Simulation summary

Crystal & Space group & Case & Method & Remark & Magnetization M [μB/atom] & experimental value \\
\hline
Co$_2$Pd & I4/mmm, tetragonal & (110) facet, 3.7 Å film & PBEsol & - & 1.4 & - \\
MnP & Pnma & (001) surface, 8.7 Å film & r2SCAN & - & 1.0 & - \\
Cr2Ti2HfZrN6 & C2 & - & PBEsol & - & 0.4 & - \\
CoNi$_2$Cu$_3$ & Pmmm, orthorhombic & (110) facet, 8.2 Å film & PBE & - & 0.5 & - \\
Co$_3$Pd$_2$ & I4/mmm, tetragonal & (110) facet, 5.5 Å film & PBE & - & 1.3 & - \\
ScMnNi$_2$P$_2$ & Pmc2$_1$, orthorhombic & (010) facet, 6.9 Å film & r2SCAN & - & 0.5 & - \\
NiZn & - & (110) slab, about 12 Å thick, with Mn for the outermost Zn & PBE & - & 0.8 & - \\
FeCl2 & R-3m & - & SCAN & - & 1.3 & saturation moment per atom 1.467 μB (single crystal, in a saturating field, 4.2 K, saturation magnetisation above the metamagnetic transition) \\
V2CO2 & I-4m2 & - & PBE+D3(BJ) & - & 0.1 & - \\
CeCu2SiGe (100) surface & I4mm & 4.1 Å thick film & PBEsol & - & 0.2 & - \\
CeRuPO & P4/nmm, tetragonal & (100) facet, 4.0 Å film & PBEsol & - & 0.1 & - \\
Fe3Co2 & R-3m & (0001) surface, 8.2 Å film & r2SCAN & - & 2.5 & - \\
FeBi2Se4 & R-3m & - & rev-vdW-DF2 & - & 0.6 & - \\
rutile MoO2 & P42/mnm & (100) surface, 6.9 Å film & PBEsol & - & 0.1 & - \\
BeCo & Pm-3m, cubic & - & PBEsol & - & 0.2 & - \\
MnCoP & P-62m, hexagonal & - & PBE & - & 1.0 & MnCoP (Pnma): saturation moment per atom 1 μB (approximate) \\
CoPd & R-3m, rhombohedral & (10-10) facet, 4.6 Å film & PBEsol & - & 1.2 & - \\
Cu$_2$MnSn & Ama2, orthorhombic & (100) facet, 4.3 Å film & PBEsol & not the ground state & 0.9 & - \\
Ni$_2$MnGa & I4/mmm, tetragonal & (100) facet, 7.5 Å film & PBEsol & - & 1.1 & - \\
LiErO$_2$ & I4$_1$/amd, tetragonal & (001) facet, 5.2 Å film & PBE & - & 0.8 & - \\
CoCu & P-6m2, hexagonal & (11-20) facet, 6.2 Å film & vdW-DF-cx & - & 0.9 & - \\
L10 MnGa & P4/mmm & - & PBE & - & 1.2 & - \\
Ir & - & (001) film, about 10 Å thick, with Co for the outermost Ir & PBE & - & 0.8 & - \\
CaMnSi & P4/nmm, tetragonal & (100) facet, 3.9 Å film & RPBE & - & 1.2 & - \\
NiPt & R-3m & (10-10) surface, 3.9 Å film & PBEsol & - & 0.5 & - \\
TaNb$_2$Cr$_3$N$_6$ & P31m, trigonal & - & optB86b-vdW & - & 0.4 & - \\
CdNiO$_2$ & P3m1, trigonal & (11-20) facet, 6.5 Å film & LDA & - & 0.5 & - \\
Ti2VFe3 & P-3m1 & - & rSCAN & doubtful & 0.3 & - \\
ZrVS$_4$ & Pc, monoclinic & - & PBEsol & - & 0.2 & - \\
antiperovskite Mn$_3$GaC & Pm-3m, cubic & - & AM05 & - & 0.8 & saturation moment per atom 0.6622 μB (powder, in a saturating field, 4.2 K, high-field magnetisation) \\
Mo$_3$W$_3$CoIr & R3, rhombohedral & - & PBE & - & 0.2 & - \\
Zr & - & (0001) slab, about 13 Å thick, with Ti for the outermost Zr & PBEsol & - & 0.3 & - \\